First-principles data

PBEsol gives NbYO4(001) (P2/c) (t_film = 7.9 Å) a CBM depth below vacuum of 3.65 eV.
PBE gives diamond cubic Si(111) (Fd-3m) (H-terminated 19.0 Å slab) a CBM depth below vacuum of 3.87 eV.
PBE predicts that CdGeN2(11-20) (R3m) (t_film = 10.0 Å) has a CBM depth below vacuum of 5.00 eV.
PBE predicts that AlGaP2(11-20) (P3m1) (t_film = 3.9 Å) has a CBM depth below vacuum of 3.77 eV.
PBEsol+D3(BJ) gives cubic BP(110) (t_film = 6.4 Å) a CBM depth below vacuum of 5.25 eV.
PBEsol gives In4P3As(010) (Cm) (t_film = 8.4 Å) a CBM depth below vacuum of 3.92 eV.
HSE06@PBE gives the (110) surface of zinc-blende GaP (F-43m) (3.9 Å film) a CBM depth below vacuum of 3.47 eV. In experiments on the (110) surface of GaP (F-43m), the electron affinity is 3.74 eV ((110) face, photoemission ionisation energy less the band gap).
SCAN gives CdHgSeTe(11-20) (R3m) (t_film = 6.8 Å) a CBM depth below vacuum of 4.26 eV.
HSEsol predicts that a neutral Ga-on-Te antisite (next to 3 Ga) in a sheet of GaAlTe2 (under -0.8% of biaxial strain in its plane, 36-atom cell) (remark: doubtful) has a CBM depth below vacuum of 4.71 eV.
r2SCAN predicts that Cd2MgC3N6(010) (C2/m) (t_film = 10.3 Å) has a CBM depth below vacuum of 2.47 eV.
HSE06@PBE gives a 2D slab of GaInSeTe (Cm) (3-layer stack) (remark: doubtful) a CBM depth below vacuum of 4.51 eV.
LDA predicts that the (010) surface of Pb3Cd2Se5 (C2/m) (12.0 Å film) has a CBM depth below vacuum of 3.97 eV.
RPBE predicts that SnLi2F6(10-10) (P-31m) (t_film = 17.5 Å) has a CBM depth below vacuum of 4.06 eV.
r²SCAN+D3(BJ) predicts that a 2D slab of Ga2TeSe (Cm) (2-layer stack) (remark: doubtful) has a CBM depth below vacuum of 3.84 eV.
r2SCAN predicts that a sheet of alpha-GeSe (Pnma) (3 layers) has a CBM depth below vacuum of 3.58 eV. Experiment gives GeSe (Pnma) an electron affinity of 4.27 eV (ionisation energy less the band gap).
PBE+D3 gives hexagonal Na3Sb(0001) (P6_3/mmc) (t_film = 4.8 Å) a CBM depth below vacuum of 1.52 eV. Experimentally, Na3Sb (P63/mmc) has an electron affinity of 2.1 eV.